DFT results

PBEsol gives ZrTiGe2 (Pmma) a longest distance from Ti to its first shell of neighbours of 3.115 Å. PBEsol predicts that a 2D form of zinc lead chloride (ZnPbCl₆) has a lowest optical phonon at the zone centre (negative if imaginary) of 53.78 cm⁻¹. PBE predicts that SSeZn₂ (P3m1) has a hole mass (harmonic mean over directions) of 0.379 m_e. LDA gives aluminum gallium oxide (AlGa₃O₆) (R3) (+1.5% biaxial strain in the (0001) plane) a hole mass (harmonic mean over directions) of 1.562 m_e, an energy relative to the unstrained cell of 6.373 meV/atom and a mean in-plane stress, positive in tension of 7.232 GPa. LDA predicts that BrINi (R3m) (+3% biaxial strain in the (0001) plane) has a largest spin moment on one atom of 1.224 μB. PBE gives manganese cobalt gallium germanide (Mn₃Co₆Ga₂Ge) (P3̄m1) (remark: doubtful) a density of states within about 0.4 eV of the Fermi level of 0.533 states/eV per atom and a spin polarisation near the Fermi level of 62.41 %. PET-MAD-S 1.6 (machine-learned potential) gives yttrium silver scandium hydride (YAg₂ScH₈) (I4̄) (remark: without LO-TO splitting) a top optical phonon of 1347 cm⁻¹. PBE+D4 gives wurtzite InSb (P63mc) (started as wurtzite) (remark: doubtful) an elastic constant C44 of 15.09 GPa, a Poisson's ratio (Hill average) of 0.312, a Vickers hardness (empirical estimate) of 2.722 GPa, a longitudinal speed of sound in a polycrystal of 3.430 km/s, a transverse speed of sound in a polycrystal of 1.791 km/s and an elastic Debye temperature of 182.5 K. In experiments on InSb (F-43m), the longitudinal speed of sound is 3.59 km/s (293 K) and the transverse speed of sound is 1.91 km/s (293 K). In experiments on InSb (phase not stated), the Debye temperature is 205 K (listed as high-temperature value). In experiments on InSb (sphalerite, F-43m), the Poisson's ratio is 0.27 and the Knoop hardness is 2.2 GPa (25 g load). PBEsol predicts that a 2D form of manganese iron bromide (MnFeBr₄) (+2% uniaxial strain in its plane, at right angles to a shortest lattice vector) has a computed band gap of 0.0 eV. WC gives mercury zinc sulfide (HgZnS₂) (P6₃mc) (+2.4% uniaxial strain along [11-20], other dimensions held) an energy relative to the unstrained cell of 3.243 meV/atom and a uniaxial stress, positive in tension of 1.906 GPa. PBEsol gives Chevrel-phase Mo₆NaSe₈ a lattice constant a of 9.474 Å, a lattice constant c of 11.72 Å, a density of 6.728 g/cm³, a mean distance to the nearest neighbour of 2.536 Å, a shortest distance from Mo to its first shell of neighbours of 2.506 Å and a longest distance from Mo to its first shell of neighbours of 2.743 Å. In the lab, it shows a = 9.572, c = 11.716 Å (300 K, diffraction). PW91 predicts that NaSb (P4/mmm) (on the lattice of NaPb) has a density of states within about 0.2 eV of the Fermi level of 0.349 states/eV per atom and a mean Fermi velocity of 10.88 10⁵ m/s. PBEsol predicts that CaC2-type BaO₂ (remark: doubtful) has a lattice constant c of 6.752 Å. Experimentally, it has c = 6.841 Å (CaC2 type). PBEsol predicts that AlSb (R-3m) (at 2 GPa) has a density of states within about 0.2 eV of the Fermi level of 0.515 states/eV per atom, a mean Fermi velocity of 13.75 10⁵ m/s, an elastic constant C11 of 90.01 GPa, an elastic constant C12 of 76.38 GPa, an elastic constant C13 of 56.79 GPa and an elastic constant C33 of 87.39 GPa. LDA predicts that AsBiK₂S₆Sn (P3) (+3% biaxial strain in the (0001) plane) has a hole mass (harmonic mean over directions) of 0.858 m_e, an energy relative to the unstrained cell of 11.26 meV/atom and a mean in-plane stress, positive in tension of 2.409 GPa. PBE predicts that intermetallic TaRuCoAl (P4mm) has an energy of formation of -0.5 eV per atom.